At the DFT-r2SCAN level, Y3Ni13B2 (P6/mmm, no. 191) shows a ρ of 7.74 g/cc, an energy above the lowest-energy combination of other phases of 2 meV/atom, a cohesive energy (E_coh) of 5.14 eV/atom and a density of states at the Fermi level of 0.51 per eV per atom. At the an independent-particle absorption spectrum (r²SCAN+rVV10, shifted to HSE06's gap) level, CsAu3S2 (P-3m1, no. 164) (gap: HSE06, wavelength: 1550, thickness: 500) shows a calculated energy of the absorption threshold above the fundamental gap of 0.09 eV, a refractive index at 1550 nm of 2.46 and a double refraction for 1550 nm light of 0.237. According to DFT-r2SCAN, AmRu2P2 (I4/mmm, no. 139) has an atomic volume of 17.0 A^3/atom. According to DFT-HSE06, lutetium oxyfluoride (LuOF) (P4/nmm, no. 129) has a calculated bandgap energy of 6.22 eV. According to r²SCAN+U fit to orders, CoVO3 (Cmcm, no. 63) (transition: Curie) has a magnon band width W_mag (fit to spin configurations) of 95 meV and a magnon stiffness by total-energy mapping analysis of 34 meV Å². According to r²SCAN+U+rVV10, Co2FeO3F (C2/m, no. 12) has an atomic volume of 10.9 A^3/atom. At the r²SCAN+rVV10 level, Cs3Zn4Sb5O18 (C2) shows an atomic volume of 17.6 A^3/atom. According to DFT-HSE06, TlLaHf2S6 (Pmc2_1, no. 26) has a calculated minimum direct energy gap of 1.83 eV. According to DFT-r2SCAN, Sr6Ac2O9 (P-31m, no. 162) has an atomic volume of 18.8 A^3/atom. According to DFT-HSE06, Na2PdH6 (Fm-3m, no. 225) has a calculated bandgap energy of 3.84 eV. As measured, Bi2MoO6 (orthorhombic Aurivillius, Pca21) has a band gap of 2.56 eV (powder, UV-vis diffuse reflectance). At the DFT-HSE06 level, Bi2MoO6 (Fmm2, no. 42) shows a calculated bandgap energy of 3.51 eV. At the DFT-r2SCAN level, CaPb2TeO6 (P2_1/c, no. 14) shows an electronic contribution to the dielectric constant from r2SCAN of 4.96. At the DFT-r2SCAN level, Zr3Pd2CuGa3 (P-62m) shows a modulus of rigidity (G) of 45.3 GPa and a modulus of elasticity of 123 GPa. According to DFT-r2SCAN, ScMgCo3Ni (R3m, no. 160) has an atomic volume of 13.4 A^3/atom. At the r²SCAN with spin-orbit coupling level, tungsten sulfoselenide (WSeS) (R3m, no. 160) shows a valence-band-edge spin splitting calculated with r²SCAN of 0.000 meV, a r2SCAN Rashba coefficient α_R at the valence band maximum of 0.02 eV Å, a r²SCAN spin-splitting energy ΔE at the CBM of 187 meV and a valence-band-edge valley splitting calculated with r²SCAN of 0.000 meV. According to r²SCAN+U, LiFe2OF5 (I41md) has a calculated minimum direct energy gap of 2.76 eV. At the DFT-r2SCAN level, LuYAl2O6 (Pmc2_1, no. 26) shows a formation energy from the elements of -3.62 eV/atom. At the r²SCAN+rVV10 level, Tl2PbHgSe4 (I-42m, no. 121) shows a modulus of rigidity (G) of 14 GPa and a modulus of elasticity of 38 GPa. As measured, KInSe2 (C2/c) has an optical gap of 2.71 eV (at an unstated temperature, from a Tauc plot of absorption, on a film). At the DFT-HSE06 level, KInSe2 (R-3m) shows a calculated bandgap energy of 2.05 eV. At the DFT-r2SCAN level, BaIrIn4 (Pmma, no. 51) shows a calculated bandgap energy of 0.00 eV. According to r²SCAN+U, K2Co2O5 (C2/m, no. 12) has a largest atomic magnetic moment of 2.77 μ_B, a net magnetization of 0.00 T and an energy by which FM order is favored over the best competing order of -460 meV per magnetic atom. According to DFT-r2SCAN, SrFe2O4 (Cc) has a calculated minimum direct energy gap of 2.63 eV. At the DFT-r2SCAN level, Nb2WBC (Cmcm) shows a ρ of 10.41 g/cc, an energy above the lowest-energy combination of other phases of 68 meV/atom, a cohesive energy (E_coh) of 7.47 eV/atom and a density of states at the Fermi level of 0.35 per eV per atom. According to DFT-r2SCAN, KCuF4 (C2/m) has an energy above the lowest-energy combination of other phases of -10 meV/atom. At the r²SCAN+U level, CoRuCl6 (C2, no. 5) (remark: the magnetic order is undecided) shows a total magnetic moment per atom of 0.12 μB per atom. According to r²SCAN+rVV10, Tl3CdSbO5 (C2/m, no. 12) has a total magnetic moment per atom of 0.00 μB per atom. According to DFT-r2SCAN, Sc2TiIr5B2 (P4/mbm, no. 127) has a total magnetic moment per atom of 0.00 μB per atom. At the DFT-r2SCAN level, LiSc2Pt (Fm-3m) shows an atomic volume of 17.8 A^3/atom. According to DFT-r2SCAN, LiLuC (P4/nmm, no. 129) has a formation energy from the elements of -0.14 eV/atom. At the DFT-r2SCAN level, EuScAl2O6 (Pmc21) shows a compression modulus of 215 GPa. At the the RPA on the volume (on PBEsol's orbitals) level, ordered CsI0.8Cl0.2 (P4/mmm, no. 123) shows a RPA equilibrium volume of 44.34 A^3/atom. Experiment gives FeO(OH) (goethite (α), Pnma) a density of 4.3 g/cm³ (natural mineral). At the DFT-r2SCAN level, ferric oxyhydroxide (FeO(OH)) (Fdd2, no. 43) shows a ρ of 4.51 g/cc, an energy above the lowest-energy combination of other phases of 25 meV/atom and a cohesive energy (E_coh) of 4.59 eV/atom.